As measured, GeO2 (P42/mnm) has a volume of 9.23 Å³/atom (diffraction). Calculations on alpha-PbO2-type GeO2 with r²SCAN yield a volume of 9.1 Å³ per atom.
Calculations on CN (Pnnm) (evaluated at temperature T = 600 K) with r²SCAN yield a lattice thermal conductivity of 160 W/(m K), an isotopically pure lattice thermal conductivity of 160 W/(m K), a lattice thermal conductivity in 100 nm grains of 95 W/(m K), a lattice thermal diffusivity of 35 mm²/s, an isochoric heat capacity of 4.62 MJ/(m³ K) and a heat capacity weighted anharmonic linewidth percent of frequency of 0.35.
Calculations on conduction electrons in Bi4As2S3 (P-3m1) with r2SCAN with spin–orbit coupling (remark: The undoped crystal's own electrons and holes change the coefficient by 10 μV/K or more up to 10¹⁹ per cm³ at 300 K, up to 10¹⁹ at 600 K and up to 10²⁰ at 900 K, and the second set's often at heavier doping and lower temperature too. Those values, of which some even have their sign reversed, hang on the gap, and on giving electrons and holes the same relaxation time. r2SCAN usually makes a gap too narrow. HSE06 gives these bands a gap of 0.10 eV) yield a highest power factor over relaxation time (300 K) of 1.9 ×10¹⁰ W/(m K² s), a highest power factor over relaxation time (600 K) of 9.6 ×10¹⁰ W/(m K² s) and a highest power factor over relaxation time (900 K) of 22 ×10¹⁰ W/(m K² s).
Calculations on Ba4Bi2S (I4/mmm) with r2SCAN and r2SCAN+rVV10 (remark: has imaginary modes) yield an electronic permittivity of 9.22, a refractive index of 3.04, a birefringence of 0.147, a reflectance below the gap of 0.254, an electronic polarisability of 54.2 Å³ per formula unit and a highest polar longitudinal frequency of 293 cm-1.
With r2SCAN+rVV10, we obtain for SrLaAgTe2Se (Cmcm) (evaluated at temperature T = 300 K) a frequency below which heat is carried (50%) of 33 cm-1 and a frequency below which heat is carried (90%) of 94 cm-1.
With r²SCAN, we obtain for ZnAl2Se4 (I-4) a formation energy of -0.99 eV per atom.
Calculations on BiTaO4 (Pnc2) with r²SCAN (remark: signs depend on the cell's orientation) yield a second-harmonic coefficient (d31) of -4.39 pm/V, a second-harmonic coefficient (d33) of -1.73 pm/V and a second-harmonic coefficient (d32) of -1.19 pm/V.
Calculations on holes in β-LiGaO2 with r2SCAN with spin–orbit coupling yield a Seebeck coefficient at 600 K (doping 1e+18 per cm³) of 748 μV/K, a Seebeck coefficient at 600 K (doping 1e+19 per cm³) of 550 μV/K, a Seebeck coefficient at 600 K (doping 1e+20 per cm³) of 356 μV/K and a Seebeck coefficient at 600 K (doping 1e+21 per cm³) of 184 μV/K.
Calculations on BiAlCrO6 (P42nm) (at 300 K) with r²SCAN yield a lattice thermal conductivity of 9.4 W/(m K), an isotopically pure lattice thermal conductivity of 9.4 W/(m K), a lattice thermal conductivity in 100 nm grains of 5.8 W/(m K), a lattice thermal diffusivity of 3.3 mm²/s, an isochoric heat capacity of 2.87 MJ/(m³ K) and a heat capacity weighted anharmonic linewidth percent of frequency of 1.5.
Calculations on MgH4S2I2 (Cmm2) with r2SCAN+rVV10 yield a rms displacement along one axis at 0 K (Mg) of 0.066 Å, a rms displacement along one axis at 0 K (H) of 0.189 Å, a rms displacement along one axis at 0 K (S) of 0.072 Å and a rms displacement along one axis at 0 K (I) of 0.049 Å.
With r2SCAN with spin–orbit coupling, we obtain for electrons in orthorhombic-I ZrO2 (Pbca) a Seebeck coefficient at 900 K (doping 1e+18 per cm³) of -774 μV/K, a Seebeck coefficient at 900 K (doping 1e+19 per cm³) of -576 μV/K, a Seebeck coefficient at 900 K (doping 1e+20 per cm³) of -378 μV/K and a Seebeck coefficient at 900 K (doping 1e+21 per cm³) of -184 μV/K.
With r2SCAN+rVV10, we obtain for LiMnO4·3H2O (P6_3mc) a volume of 8.7 Å³ per atom.
With HSE, we obtain for the Ta 4f7/2 core level of TaB (Cmcm) a binding energy from the Fermi level of 22.52 eV.
With r²SCAN, we obtain for Zn3InGaO6 (R3m) (evaluated at temperature T = 300 K) a lattice thermal conductivity (a) of 28 W/(m K), a lattice thermal conductivity (b) of 28 W/(m K) and a lattice thermal conductivity (c) of 14 W/(m K).
With r2SCAN+rVV10, we obtain for KPdPS4 (P42/mnm) (at 300 K) a lattice thermal conductivity of 1.1 W/(m K), an isotopically pure lattice thermal conductivity of 1.2 W/(m K), a lattice thermal conductivity in 100 nm grains of 1.1 W/(m K), a lattice thermal diffusivity of 0.86 mm²/s, an isochoric heat capacity of 1.32 MJ/(m³ K) and a heat capacity weighted anharmonic linewidth percent of frequency of 5.9.
With r²SCAN, we obtain for SrPdGa3 (Cmcm) a percent change of axes for 1 percent of volume (a) of 0.31, a percent change of axes for 1 percent of volume (b) of 0.30 and a percent change of axes for 1 percent of volume (c) of 0.39.